{"formula": "Sc2S2Se", "sg": "Immm", "xc": "optB88-vdW", "theoretical band gap [eV]": 1.15}
{"formula": "Cu2ZnSiS2Te2", "sg": "C2", "case": "+1.5% biaxial strain in the (001) plane", "xc": "DD-r2SCANH", "theoretical band gap [eV]": 1.80}
{"formula": "CaZrPt2Sn", "sg": "I-4m2", "xc": "vdW-DF3-opt2", "theoretical band gap [eV]": 0.00}
{"formula": "Mg2Cd2ZnSe5", "sg": "Imm2", "case": "in the Mg2Cd2ZnS5 lattice", "xc": "HSE06", "theoretical band gap [eV]": 2.85}
{"formula": "BaSnF6 (barium hexafluorostannate)", "sg": "R-3m", "xc": "GLLB-SC", "theoretical band gap [eV]": 9.36}
{"formula": "FrOsF6", "sg": "R-3m", "xc": "r2SCAN+D3(BJ)-ATM", "theoretical band gap [eV]": 2.15}
{"formula": "CdZn3O4", "sg": "P-4m2", "case": "in the MgZn3O4 lattice", "xc": "HSE06", "theoretical band gap [eV]": 1.76, "experiment": "CdZn3O4 (alloy, P63mc): band gap 2.46 eV (film, near-band-edge luminescence)"}
{"formula": "MgTa2O6", "sg": "Amm2", "xc": "r2SCAN", "theoretical band gap [eV]": 4.28, "experiment": "MgTa2O6 (P42/mnm): optical gap 4.28 eV (at an unstated temperature, from the absorption edge in transmission, on a single crystal)"}
{"formula": "CaSc2ZrO6", "sg": "R-3", "xc": "HSE06", "theoretical band gap [eV]": 6.14}
{"formula": "CsRbSbF5", "sg": "Amm2", "case": "(100) plane strained biaxially by -1.6%", "xc": "LDA", "theoretical band gap [eV]": 4.66}
{"formula": "CdO (cadmium(II) oxide)", "sg": "F-43m", "xc": "AK13", "theoretical band gap [eV]": 0.99, "experiment": "CdO (Fm-3m): optical gap 2.5 eV (direct)"}
{"formula": "ZnIn2", "sg": "I4/mcm", "xc": "r2SCAN+SOC", "theoretical band gap [eV]": 0.00}